Simulation summary

At the DFT (LDA) level, GeBiSb3S7 [P3m1, trigonal] shows a volume of 22.3 A^3/atom. At the SevenNet-0 (machine-learned potential) level, VMnFe4 [P63mc, hexagonal] shows a volume of 11.7 A^3/atom. At the DFT-PBEsol level, YPt2CdP [P4/nmm, tetragonal] shows a volume of 19.0 A^3/atom. At the rev-vdW-DF2 level, massicot (PbO) (started as Pbcm) shows a volume of 19.6 A^3/atom. When it is measured, the volume is 19.08 Å³/atom (diffraction). At the MACE-MPA-0 (machine-learned potential) level, α-CdIn2Se4 shows a volume of 30.8 A^3/atom. According to DFT (LDA), L12 Pt3Fe (remark: not the ground state) has a volume of 14.0 A^3/atom. When Pt3Fe (Pm-3m) is measured, the volume is 14.42 Å³/atom (diffraction). According to DFT (LDA), SnPb3Br8 [P-6m2, hexagonal] has a volume of 35.5 A^3/atom. At the MACE-MPA-0 (machine-learned potential) level, HfNiSi2 [P4/mmm, tetragonal] shows a volume of 14.1 A^3/atom.